DFT results

monoclinic Li2Ba2Mg2Al2GeSiN8 [#5]
functional: r2SCAN meta-GGA
high-frequency dielectric constant ε∞ (r2SCAN): 4.92

monoclinic Bi2MgS4 [#12]
functional: HSE06 hybrid DFT
calculated bandgap: 2.41 eV

In3AlAs4 [R3m]
functional: HSE06 hybrid DFT
mean atomic volume: 27.0 Å^3/atom

orthorhombic La7In3O2 [#65]
functional: r2SCAN meta-GGA
ΔEf: -1.40 eV atom⁻¹

V2O5 [P-4m2]
functional: r2SCAN meta-GGA
electron Fröhlich coupling constant α: 1.91
binding energy of the large electron polaron: 167.4 meV
Fröhlich polaron mass for electrons: 1.571 m₀
Fröhlich hole–LO-phonon coupling constant α: 2.20
large-polaron binding energy Ep (holes): 195.0 meV
Fröhlich polaron mass for holes: 2.253 m₀

monoclinic Sc6SbSe3 [#11]
functional: r2SCAN meta-GGA
magnetic moment per atom: 0.00 μB per atom

tetragonal CsAuIn4 [#129]
functional: r²SCAN+rVV10
incompressibility: 25 GPa

trigonal cesium oxide [#164]
functional: optB86b-vdW
magnetic moment per atom: 0.00 μB per atom

BaCa4Te5 [R-3m], neutral Te vacancy
functional: r²SCAN+rVV10
net moment change per monovacancy (ΔM_vac): 0.00 μ_B

hexagonal Zr3Ta2Si3C (21-30) [#193]
functional: r2SCAN meta-GGA
workfunction: 4.52 eV

rhombohedral Zr19N20 (10-14) [#160]
functional: r2SCAN meta-GGA
surface energy σ: 1.88 J/m²

C49 hafnium disilicide
functional: r2SCAN meta-GGA
D_calc: 8.02 g/cm³
cohesive energy per atom: 5.79 eV atom⁻¹
N(EF): 0.21 per eV per atom
experiment: density = 7.97 g/cm³ (C49)

triclinic NaGeSi12C12H9 [#1]
functional: HSEsol
mean atomic volume: 11.6 Å^3/atom

monoclinic Co13Zn2GeN3 [#12]
functional: r2SCAN meta-GGA
mean atomic volume: 10.4 Å^3/atom

hexagonal NdGeC6 [#191]
functional: r²SCAN+D4
incompressibility: 133 GPa

orthorhombic Y17Zr2N21 [#47]
functional: r2SCAN meta-GGA
D_calc: 5.64 g/cm³
formation energy ΔEcp relative to the most competing phases: 41 meV atom⁻¹
cohesive energy per atom: 6.39 eV atom⁻¹
N(EF): 0.13 per eV per atom

monoclinic InGa3O6 (010) [#8]
functional: r²SCAN+rVV10
semilocal EA: 5.02 eV
ionization potential (semilocal DFT): 7.35 eV

orthorhombic Ca2MnIr2 [#71]
functional: r2SCAN meta-GGA
ΔEf: -0.45 eV atom⁻¹

Ru11TcO47Br [P1], gap: HSE06, wavelength: 589, thickness: 500
functional: r2SCAN meta-GGA
calculated Kane energy at the minimum direct band gap: 0.04 eV

tetragonal NaSr3LaTi5O15 [#121]
functional: HSE06 hybrid DFT
calculated bandgap: 3.46 eV

tetragonal Ti3ZnGa6Al2 [#123]
functional: r2SCAN meta-GGA
mean atomic volume: 15.1 Å^3/atom

tetragonal La2NdAlBr3 [#123]
functional: r²SCAN+rVV10
modulus of rigidity (G): 27 GPa
Young's modulus: 68 GPa

chalcopyrite BeSiAs2
functional: HSE06 hybrid DFT
calculated direct gap Eg^dir: 1.67 eV
calculated energy gap including spin-orbit interaction: 1.54 eV
D_calc: 4.12 g/cm³
formation energy ΔEcp relative to the most competing phases: -111 meV atom⁻¹

rock-salt CdS [Fm-3m]
functional: HSEsol
mean atomic volume: 19.6 Å^3/atom
experiment: CdS (F-43m): volume = 24.81 Å³/atom (diffraction)

Y2O2(CN2) [P-3m1]
functional: HSE06 hybrid DFT
calculated direct gap Eg^dir: 5.23 eV

tetragonal Hf3Zr3Os4Cd3 [#107]
functional: r2SCAN meta-GGA
magnetic moment per atom: 0.00 μB per atom

monoclinic AgAl24O36 [#10]
functional: r2SCAN meta-GGA
ΔEf: -3.14 eV atom⁻¹

monoclinic Li2MgB4C4 [#13]
functional: HSE06 hybrid DFT
calculated direct gap Eg^dir: 1.96 eV

monoclinic Ag2HgSiSe2S2 [#5]
functional: r2SCAN meta-GGA
D_calc: 5.80 g/cm³
formation energy ΔEcp relative to the most competing phases: 37 meV atom⁻¹
cohesive energy per atom: 3.09 eV atom⁻¹

orthorhombic HfNiH3 [#62]
functional: r2SCAN meta-GGA
modulus of rigidity (G): 70 GPa
Young's modulus: 183 GPa

tetragonal Rh3Pb3Bi4 (001) [#140], slab: large
functional: r2SCAN meta-GGA
r²SCAN ΔE_ads(H): 0.25 eV
CO adsorption energy (r2SCAN): -0.18 eV
E_ads(H) − E_ads(CO) (r²SCAN): 0.43 eV

orthorhombic Na4CaMgPd4 [#65]
functional: r2SCAN meta-GGA
incompressibility: 23 GPa